## monoclinic Ge1 Si3 Ti3 Zr1 in Pm, no. 6
r2SCAN results
DOS within ~0.2 eV of EF: 0.358 states/eV per atom

## cubic Ni1 O3 Sm1 in Pm-3m, no. 221, started as P4/mmm
PBEsol+DMFT results
largest lasting magnetic moment of any d shell in the paramagnetic regime: 0.437 μB
largest unscreened (instantaneous) d-shell local moment: 1.297 μB
quasi-particle mass in units of the bare band mass: 2.334

## rhombohedral O1 Zn1 in R3m, no. 160
PET-OMat-S (machine-learned potential) results
cell volume per atom: 12 Å³/atom
experiment: O1 Zn1 (P63mc): volume = 11.80 Å³/atom (diffraction)

## monoclinic H1 Li1 Se1 in Cc, no. 9
r2SCAN results
formation energy: -0.8 eV per atom

## rhombohedral K1 Sc1 Se1 Te1 in R3m, no. 160
PBEsol results
cell volume per atom: 28 Å³/atom

## tetragonal Hf1 Se1 Si1 in P4/nmm, no. 129
PBEsol results
remark: without LO-TO splitting
highest-frequency Γ mode without LO–TO splitting: 334 1/cm

## orthorhombic Ba2 Bi1 O6 Ta1 in Pmm2, no. 25
MS2 results
cell volume per atom: 18 Å³/atom

## tetragonal Ca1 N1 O2 V1 in I4/mcm, no. 140, on the lattice of CaTaNO2
GAM results
calculated energy gap: 0.0 eV

## Mn5SeTe4 in I-4m2
MACE-MPA-0 (machine-learned potential) results
remark: not the ground state; without LO-TO splitting
highest-frequency Γ mode without LO–TO splitting: 188 1/cm

## Ga2B2N3As in P3m1
LAK results
DOS within ~0.2 eV of EF: 0.219 states/eV per atom

## tetragonal Mo1 N1 Ta1 in P4/nmm, no. 129
LDA results
DOS within ~0.2 eV of EF: 0.269 states/eV per atom

## Br3F in Cmc21, at 4 GPa
rev-vdW-DF2 results
cell volume per atom: 23 Å³/atom

## triclinic Ag2 Br2 I2 Zn1 in P1, no. 1
HSE06 results
calculated min. direct gap: 3.199 eV
G_Hill: 5.98 GPa
Hill-averaged Young's modulus: 15.53 GPa
ν (Hill average): 0.299
polycrystalline longitudinal sound velocity: 2.083 km s⁻¹
shear sound speed (polycrystalline): 1.116 km s⁻¹

## monoclinic C5H13O3P in P21/c, no. 14, at 1 GPa
HSE06+D3 results
calculated energy gap: 6.9 eV

## trigonal Ba1 O2 Zn1 in P3121, no. 152, -2.4% biaxial strain in the (10-10) plane
HSE06 results
cell volume per atom: 16 Å³/atom
experiment: unstrained Ba1 O2 Zn1 (P3121): volume = 17.00 Å³/atom (diffraction)

## Sc4PSe3 in I4/mmm
SevenNet-0 (machine-learned potential) results
formation energy: -1.6 eV per atom